trigonal InBiSe (No. 156)
functional: PBE
density of states within about 0.4 eV of the Fermi level: 0.528 states/eV per atom

ZrSeTe, ultrathin sheet, under an in-plane biaxial strain of +3%
functional: vdW-DF-cx
remark: doubtful: the gap is so narrow that the bands may be crossed or inverted
theoretical band gap: 0.12 eV

orthorhombic Sr2Hf2SiCl5 (No. 71)
functional: PET-OMAD-S (machine-learned potential)
energy of formation: -1.60 eV per atom

monoclinic ordered Mg1.5Zn1.5Al2N4 (No. 5), +1.5% uniaxial deformation along [010]
functional: PBEsol
remark: doubtful
hole mass (harmonic mean over directions): 1.171 m_e

tetragonal LaNi2Sn2 (No. 139), at 4 gigapascals
functional: MS2
density of states within about 0.2 eV of the Fermi level: 0.748 states/eV per atom

orthorhombic Ta2O5 (No. 65), -0.8% uniaxial deformation along [001]
functional: PBE
energy relative to the unstrained cell: 2.120 meV/atom
uniaxial stress, positive in tension: -5.693 GPa

monoclinic SeS2 (No. 5), P1-ordered, unlike-pair fraction 33%
functional: LDA
energy relative to the C2 order with 67% unlike pairs: -8.013 meV/atom

cubic LaPtCdCu (No. 216)
functional: SevenNet-l3i5 (machine-learned potential)
energy of formation: -0.53 eV per atom

cubic Ni2GeO4 (No. 227), under biaxial strain of +1.5% in the (001) plane
functional: r2SCAN
volume: 10.1 Å³ per atom

monoclinic MoReS2Se2 (No. 8), under biaxial strain of +0.8% in the (100) plane
functional: PBE+D3(BJ)
volume: 18.3 Å³ per atom

rutile TiO2 (No. 136), -2% uniaxial deformation along [001]
functional: Buckingham (force field)
volume: 10.0 Å³ per atom
experiment: unstrained TiO2 (P42/mnm): volume = 10.41 Å³/atom (diffraction)

Cr4S3OBr4, ultrathin sheet, under an in-plane biaxial strain of +1%
functional: PBE+U
remark: doubtful
ionization potential: 6.42 eV

ordered ZrS0.25Se1.75, ultrathin sheet, under an in-plane biaxial strain of +1.5%
functional: HSE06@PBE
electron affinity: 4.66 eV

rhombohedral Ti2CN (No. 166), at 10 gigapascals
functional: PBEsol
lattice constant a: 2.970 Å
lattice constant c: 14.57 Å
density: 5.448 g/cm³
mean distance to the nearest neighbour: 2.100 Å
shortest distance from Ti to its first shell of neighbours: 2.099 Å
longest distance from Ti to its first shell of neighbours: 2.104 Å

CuPt-ordered GaP0.5As0.5
functional: LDA
volume: 21.1 Å³ per atom

BaSrZr2O6 (R3m), +0.75% biaxial strain in the (0001) plane
functional: PBE
theoretical band gap: 3.23 eV

Heusler Ni2MnIn, -2.4% biaxial strain parallel to (001), zero out-of-plane strain
functional: PBEsol
theoretical band gap: 0.00 eV

cubic BaSnO3 (No. 221)
functional: PET-OMat-S (machine-learned potential)
volume: 14.7 Å³ per atom
experiment: volume = 13.87 Å³/atom (diffraction)

monoclinic CrMnO4 (No. 11), +1.6% uniaxial deformation along [001]
functional: PBE+U
net moment: 0.83 μB per atom
experiment: unstrained Mn0.5Cr0.5O2 (alloy, orthorhombically distorted rutile, CaCl2 type, Pnnm): saturation moment per atom = 0.107 μB

rhombohedral Sb, under biaxial strain of -1% in the (0001) plane
functional: PBEsol
lattice constant a: 4.281 Å
lattice constant c: 11.17 Å
density: 6.845 g/cm³
mean distance to the nearest neighbour: 2.924 Å
shortest distance from Sb to its first shell of neighbours: 2.924 Å
longest distance from Sb to its first shell of neighbours: 3.283 Å
experiment: unstrained Sb (A7, R-3m): a = 4.307, c = 11.273 Å (299 K); unstrained Sb (grey, R-3m): density = 6.68 g/cm³ (293 K)

InTe (I4/mcm), +1% biaxial strain in the (001) plane
functional: LDA
remark: without LO-TO splitting
top optical phonon: 189 cm⁻¹

CuSe (P63/mmc), started as NiAs type
functional: PBE+D3(BJ)
volume: 16.5 Å³ per atom

monoclinic WTi3O8 (No. 12)
functional: r2SCAN
volume: 10.7 Å³ per atom

rhombohedral ordered In0.5Al0.5P (No. 160), +2.4% uniaxial deformation along [11-20], cell otherwise fixed
functional: r2SCAN
hole mass (harmonic mean over directions): 0.285 m_e
energy relative to the unstrained cell: 5.608 meV/atom
uniaxial stress, positive in tension: 3.190 GPa

monoclinic Bi3Mn2FeO9 (No. 12)
functional: PBE+U
lattice constant a: 17.75 Å
lattice constant b: 7.996 Å
lattice constant c: 5.597 Å
β of the conventional cell: 106.7 °

monoclinic GaAlO3 (No. 8), under biaxial strain of +1% in the (001) plane
functional: MACE-MPA-0 (machine-learned potential)
energy relative to the unstrained cell: 2.260 meV/atom
mean in-plane stress, positive in tension: 3.498 GPa

tetragonal ordered Hf0.5Zr0.5Ge (No. 123)
functional: SevenNet-0 (machine-learned potential)
lowest optical phonon at the zone centre (negative if imaginary): 44.82 cm⁻¹

cubic NaBaF3 (No. 221)
functional: HSE06@PBE
theoretical smallest direct gap: 8.390 eV

monoclinic ordered In0.5Al0.5GaS3 (No. 8), +1.5% uniaxial deformation along [010], cell otherwise fixed
functional: PBEsol
remark: doubtful
hole mass (harmonic mean over directions): 0.946 m_e

LiMnF3 (Pm-3m)
functional: PBE+U
largest spin moment on one atom: 4.681 μB

cubic NaAg3Cl4 (No. 215)
functional: PET-OMat-S (machine-learned potential)
bulk modulus: 26 GPa

rock-salt LiCl, under biaxial strain of -1% in the (110) plane
functional: PET-OMAD-S (machine-learned potential)
energy relative to the unstrained cell: 0.774 meV/atom
mean in-plane stress, positive in tension: -0.794 GPa